Computed values

HSE06@PBE predicts that MgZnAl4Se8 (F-43m) has a calculated band gap of 2.5 eV.
r²SCAN gives a sheet of In2Te3 a work function of 5.7 eV.
GFN1-xTB (tight binding) gives TlIn₃PAs₃ (#38) (remark: without LO-TO splitting) a highest phonon wavenumber at q = 0 (without LO–TO splitting) of 313 cm^-1.
r²SCAN predicts that BaAl₂ZrO₆ (#123) has a cell length a of 3.746 Å, a lattice constant c of 7.466 Å, a density of 6.001 g/cm³ and an average nearest-neighbor distance of 1.998 Å.
GGA-PBEsol predicts that Al2PAs (F-43m) has a formation energy from the elements of -0.5 eV atom⁻¹.
rev-vdW-DF2 gives ordered MoSe₀.₅Te₁.₅ (#156) (-3% uniaxial deformation along [0001]) a mean strain normal to the load axis of 0.280 %.
In the lab, Cd2Nb2O7 (Fd-3m) shows a volume of 12.67 Å³/atom (diffraction). GGA-PBEsol predicts that Cd₂Nb₂O₇ (#227) has a volume of 13 Å3/atom.
GGA-PBEsol gives WO3 (P4/nmm) a Hill-averaged shear modulus GH of 100.1 GPa, a Young's modulus E in the Hill approximation of 255.0 GPa, a relative total energy (P4/ncc phase taken as zero) of 1.35 meV per atom, a Poisson's ratio (Voigt–Reuss–Hill average) of 0.273 and a speed of sound (longitudinal, polycrystalline) of 6.818 km/s.
PBE+D3(BJ) predicts that AgO₄I (#121) ((001) biaxial strain, ε = -1%) has a min. optical phonon freq. at Γ (imag. as negative) of 69.27 cm^-1.
WC predicts that NbZr₂O₆ (#164) (remark: doubtful: the average over energy may be far from the value at the Fermi level itself, and can even change the other way) has a D(E) averaged from about 0.2 eV below to about 0.2 eV above EF of 0.717 states/eV per atom.
rev-vdW-DF2 gives ordered Sn₀.₅Ge₀.₅Pb₄ (#160) a D(E) averaged from about 0.2 eV below to about 0.2 eV above EF of 0.282 states/eV per atom.
GGA-PBE gives TaMo₅ (#65) ((001) biaxial strain, ε = -1%) a d_max from Mo to its first coordination shell of 3.208 Å and an out-of-plane strain normal to (001) of 0.684 %.
mBJ gives Ga₂AlBN₄ (#6) an average electron effective mass of 0.34 mₑ.
GGA-PBEsol gives Sr₂Hf₂SiCl₅ (#71) a formation energy from the elements of -1.6 eV atom⁻¹.
GGA-PBEsol predicts that GaVC₂ (#156) ((0001) biaxial strain, ε = -1%) has a volume of 12 Å3/atom.
GGA-PBEsol gives a sheet of Bi4Sb2Te9 an ionization potential of 5.2 eV.
GGA-PBE gives PdNi₃Ge₄ (#6) (pressurized to 1.5 GPa) a D(E) averaged from about 0.2 eV below to about 0.2 eV above EF of 0.338 states/eV per atom.
GGA-PBEsol gives Sc₂HfO₅ (#36) (-3.6% strain along the [100] axis, no transverse cell relaxation) (remark: doubtful) an average electron effective mass of 1.65 mₑ.
PBE+D3(BJ) predicts that HfSnPtSe₆ (#156) (+2% uniaxial deformation along [11̄00]) has a mean strain normal to the load axis of -0.679 %.
r²SCAN gives Li₄VCO₆ (#5) a density of 2.671 g/cm³, an average nearest-neighbor distance of 1.660 Å, a cell length a of 9.587 Å, a unit cell dimension b of 5.338 Å, a lattice constant c of 5.535 Å and a lattice angle β of the conventional cell of 125.0 deg.
MACE-MPA-0 (machine-learned potential) predicts that ordered In₀.₅Ga₀.₅AlO₃ (#146) (remark: without LO-TO splitting) has a highest phonon wavenumber at q = 0 (without LO–TO splitting) of 670 cm^-1.
GGA-PBEsol gives spinel LiV₂O₄ (-4.5% strain along the [001] axis, no transverse cell relaxation) a D(E) averaged from about 0.4 eV below to about 0.4 eV above EF of 0.609 states/eV per atom, a spin polarization near the Fermi level of 54.23 %, a largest on-site spin moment of 0.836 Bohr magnetons, an E(ε) − E(0) of 13.20 meV per atom and a σ (uniaxial, tension positive) of -9.710 GPa.
Experimentally, MgTe (P63mc) has a formation enthalpy of -208 kJ/mol (powder, tabulated experimental enthalpy). r2SCAN+D3(BJ) gives MgTe (#225) (initial structure: rock salt) (remark: doubtful: it includes the strain energy of another functional's geometry) a formation energy from the elements of -1.0 eV atom⁻¹.
GGA-PBE predicts that LiPSe₂ (#9) has a calculated band gap of 0.6 eV.
rigid-ion Morse (force field) gives ordered Sn₀.₅Ge₀.₅O₂ (#65) ((001) biaxial strain, ε = -0.5%) a min. optical phonon freq. at Γ (imag. as negative) of 165.7 cm^-1.
rev-vdW-DF2 gives Cr₂OSeBr₂ (#25) a volume of 21 Å3/atom.
When SiO2 (P3121) is measured, the volume is 12.58 Å³/atom (diffraction). MACE-MPA-0 (machine-learned potential) predicts that SiO₂ (#5) has a volume of 15 Å3/atom.
GGA-PBE gives TiW3 (P2/m) (-0.75% uniaxial strain along [001]) a volume of 16 Å3/atom.
MACE-MPA-0 (machine-learned potential) gives TaRu₃O₈ (#65) a min. optical phonon freq. at Γ (imag. as negative) of 83.61 cm^-1.
GGA-PBEsol gives NaSbHf2O6 (I-42m) a formation energy from the elements of -2.7 eV atom⁻¹.
MACE-MPA-0 (machine-learned potential) gives RuRhCo₂ (#10) a formation energy from the elements of 0.3 eV atom⁻¹.
GGA-PBE gives ordered Ti₂In₀.₅Al₀.₅O (#187) a calculated band gap of 0.0 eV.